Simulation summary

In the lab, AgI (P63mc) shows a formation enthalpy of -61.8 kJ/mol, or -0.32 eV/atom (iodargyrite, 298 K). optB86b-vdW gives iodargyrite (AgI) an energy of formation of -0.16 eV per atom.
optB88-vdW gives perovskite MnGdO3 an energy of formation of -2.90 eV per atom.
vdW-DF3-opt2 gives AlTi3C2 [P63/mmc] an energy of formation of -0.84 eV per atom.
Measurements on VOCl (Pmmn) find a formation enthalpy of -600 kJ/mol (298.15 K). vdW-DF3-opt2 gives VOCl [Pmmn] an energy of formation of -2.00 eV per atom.
DFT-PBE gives HfAu2 [I4/mmm] an energy of formation of -0.57 eV per atom.
As measured, ZrNi (Cmcm) has a formation enthalpy of -101 kJ/mol (give or take 0.016, by direct synthesis calorimetry). r2SCAN+rVV10 gives B33 ZrNi [Cmcm] an energy of formation of -0.45 eV per atom.
HSE06+D3 predicts that FeGeO6H6 [P1] (remark: D3 may have made this false) has an energy of formation of -1.34 eV per atom.
r2SCAN+D3 predicts that Mo2FeRbO8 [P-3m1] (remark: D3 may have made this false) has an energy of formation of -2.08 eV per atom.